First-principles data

With DFT-PBEsol, we obtain for Zr3Pd2Si4 (space group C2/m, No. 12) a N(E) within ~0.2 eV of EF of 0.370 states/eV per atom. Calculations on MnCo7 (space group Fm-3m) with WC yield a magnetic moment of 1.36 Bohr magnetons per atom. Calculations on In3TiCu2O6 (space group C2/m, No. 12) with DFT-r2SCAN (remark: doubtful) yield a spin polarization near the Fermi level of 9.01 %. With DFT-PBEsol, we obtain for CeNiPb (space group P63/mmc, No. 194) (remark: doubtful: differences from other cells or methods may come from unequal k-meshes, smearings or other settings) a R(589 nm) of 51.93 %, an index of refraction at 589 nm of 3.144 and an extinction coefficient κ (λ = 589 nm) of 2.998. With PET-OMat-S (machine-learned potential), we obtain for Ru4Cu3Al3 (space group Cm, No. 8) (+1.6% biaxial strain in the (001) plane) a mean atomic volume of 13.4 Å^3/atom. Calculations on orthorhombic Ti3Sn with DFT-PBEsol yield a mean atomic volume of 17.3 Å^3/atom. Calculations on silver aluminum sulfide (space group R3m, No. 160) with DFT-PBEsol yield a crystal density of 4.594 g/cm^3, a mean nearest-neighbor separation of 2.395 angstrom, a unit cell dimension a of 3.501 angstrom, a length of lattice vector c of 20.33 angstrom and a minimum pair distance r_min around Ag sites of 2.377 angstrom. As measured, AgAlS2 (chalcopyrite, I-42d) has a density of 3.93 g/cm³ (298 K). With DFT-PBEsol, we obtain for RuCo2Ni2Al5 (space group R3m, No. 160) a N(E) within ~0.2 eV of EF of 0.468 states/eV per atom, a spin polarization near the Fermi level of 2.86 % and a largest atomic spin magnetic moment of 0.641 μ_B. With rev-vdW-DF2, we obtain for Ge2BiSc3Te8 (space group Pm) (+1% uniaxial strain along [010]) a theoretical band gap Eg of 0.00 eV. Calculations on FePt2Ni (space group P4/mmm, No. 123) (-0.75% biaxial strain in the (001) plane) with DFT-HSE06 yield a magnetic moment of 1.40 Bohr magnetons per atom. With DFT-r2SCAN, we obtain for Y6Cu6InGe2 (space group C2/m, No. 12) (at 10 GPa) a mean atomic volume of 18.2 Å^3/atom. Calculations on silver gallium telluride (space group R3m, No. 160) with PET-OMAD-S (machine-learned potential) yield a mean atomic volume of 30.7 Å^3/atom. In the lab, AgGaTe2 (I-42d) shows a volume of 29.51 Å³/atom (diffraction).